DFT results

GW (G0W0@r2SCAN) run on Ca3SiO [Imma, #74], +2% uniaxial strain along [100], other dimensions held finished: computed smallest direct gap = 0.920 eV; vs measured: unstrained Ca3SiO (Imma): band gap 0.87 eV (powder, diffuse reflectance)
r2SCANh run on YLuCl2Br4 [C2, #5], +0.75% biaxial strain in the (001) plane finished: computed smallest direct gap = 5.412 eV
TASK run on BaCdSn2O6 [R32] (remark: doubtful) finished: hole mass (harmonic mean over directions) = 2.841 m_e
DFT (PBEsol) run on In2SiO5 [Pnma, #62], on the lattice of Y2SiO5 finished: electron effective mass = 0.27 electron masses
hybrid DFT (HSE06) run on LaNi [Cmcm, #63], -1% biaxial strain in the (001) plane finished: computed band gap = 0.00 eV; vs measured: unstrained LaNi (Cmcm): band gap 0 eV (a metal, no gap)
MS2 run on ordered SrRhGe0.5Si0.5 [P4mm, #99] finished: density of states within about 0.2 eV of the Fermi level = 0.506 states/eV per atom
DFT (r2SCAN) run on MgPbSn2Se4 [P2/m, #10], +5.4% shear strain between [100] and [010] finished: mean distance to the nearest neighbour = 2.879 Å, shortest distance from Mg to its first shell of neighbours = 2.800 Å, longest distance from Mg to its first shell of neighbours = 2.943 Å
DFT (PBEsol) run on Hf6Al2O [P-3m1, #164] finished: volume = 18.0 Å³ per atom
HSE06+BSE run on MgO [P3m1, #156], on the lattice of ZnO finished: median energy of the optical transitions = 8.072 eV
DFT (r2SCAN) run on RbAgCdS2 [P2/c, #13] finished: hole mass (harmonic mean over directions) = 0.954 m_e
hybrid DFT (HSE06) run on Sn7Ge4C [P3m1] finished: computed band gap = 0.00 eV
MACE-MPA-0 (machine-learned potential) run on HfV2Te4 [Cm, #8] (remark: without LO-TO splitting) finished: highest zone-center phonon = 195 cm⁻¹
DFT (r2SCAN) run on Li3MgRh4Zn4 [Cm] finished: volume = 13.4 Å³ per atom
r2SCAN+D3(BJ) run on TaNb5C3Se6 [Cm] finished: formation energy = -0.93 eV per atom
BEEF-vdW run on PbTe [Pm-3m, #221], at 3 GPa finished: density of states within about 0.2 eV of the Fermi level = 0.617 states/eV per atom, mean Fermi velocity = 6.057 10⁵ m/s
rev-vdW-DF2 run on alpha-MoO3 [Pnma], +0.8% biaxial strain in the (100) plane finished: volume = 12.8 Å³ per atom; vs measured: unstrained MoO3 (Pnma): volume 12.68 Å³/atom (293 K, diffraction)
DFT (PBEsol) run on TiMnO4 [P21/c], -1% biaxial strain in the (001) plane finished: computed band gap = 0.53 eV
rev-vdW-DF2 run on Co3Si [Pm-3m] finished: volume = 10.3 Å³ per atom
hybrid DFT (HSE06) run on ordered ZnSiAs1.5P0.5 [C2, #5] finished: computed smallest direct gap = 1.814 eV
hybrid DFT (HSE06) run on Na2LiCu3C6 [R32, #155] finished: computed band gap = 2.92 eV
DD-RSH-CAM run on Bi2LaInO6 [R3] finished: onset of strong absorption (10 per μm) = 4.923 eV, reflectance at 589 nm = 14.31 %, refractive index at 589 nm = 2.217, extinction coefficient at 589 nm = 0.000, refractive index at 193 nm = 2.594, extinction coefficient at 193 nm = 1.253
PET-OMat-S (machine-learned potential) run on BaSrPt2Zn3 [Cm] finished: shear modulus (Hill average) = 24.51 GPa, Young's modulus (Hill average) = 64.35 GPa, Poisson's ratio (Hill average) = 0.313, longitudinal speed of sound in a polycrystal = 3.296 km/s, transverse speed of sound in a polycrystal = 1.720 km/s, elastic Debye temperature = 200.8 K
DFT (r2SCAN) run on PdAgSn4 [P4/mmm, #123] finished: lattice constant a = 4.628 Å, lattice constant c = 6.740 Å, density = 7.927 g/cm³, mean distance to the nearest neighbour = 2.835 Å
PET-OMAD-S (machine-learned potential) run on HfPt2 [I4/mmm, #139] (remark: without LO-TO splitting) finished: highest zone-center phonon = 155 cm⁻¹
DFT (r2SCAN) run on InS [Pnnm, #58], +1.5% shear strain between [010] and [001] finished: computed band gap = 1.79 eV; vs measured: unstrained InS (orthorhombic, Pnnm): band gap 2.07 eV (4.2 K)
DFT (PBEsol) run on YF3 [Pmmn, #59] finished: volume = 11.5 Å³ per atom; vs measured: YF3 (Pnma): volume 11.96 Å³/atom (diffraction)
DFT (r2SCAN) run on rocksaline MgMoN2 finished: hole mass (harmonic mean over directions) = 0.411 m_e
DFT (r2SCAN) run on ZrPd6Ga [Amm2, #38] finished: density of states within about 0.4 eV of the Fermi level = 0.401 states/eV per atom, energy relative to the P4/mmm order = 18.08 meV/atom
WC run on HfZr2Pt4Bi4 [I-42m, #121] (remark: doubtful: it includes the strain energy of another functional's geometry) finished: formation energy = -0.67 eV per atom
PBEsol+DMFT run on Ir3PdNi4 [Pmm2, #25] finished: largest lasting moment of a d shell in the paramagnet = 0.220 μB, largest instantaneous moment of a d shell = 1.062 μB, mass enhancement of the quasiparticles = 1.448
DFT (r2SCAN) run on ScTa2Ga4 [I4/mmm, #139], -1.5% biaxial strain in the (001) plane finished: density of states within about 0.2 eV of the Fermi level = 0.346 states/eV per atom, energy relative to the unstrained cell = 7.281 meV/atom, mean in-plane stress, positive in tension = -4.654 GPa
evGW0@PBEsol run on BaPb2Te3 [P-3m1], +1% biaxial strain in the (0001) plane finished: computed smallest direct gap = 1.722 eV, median energy of the optical transitions = 3.347 eV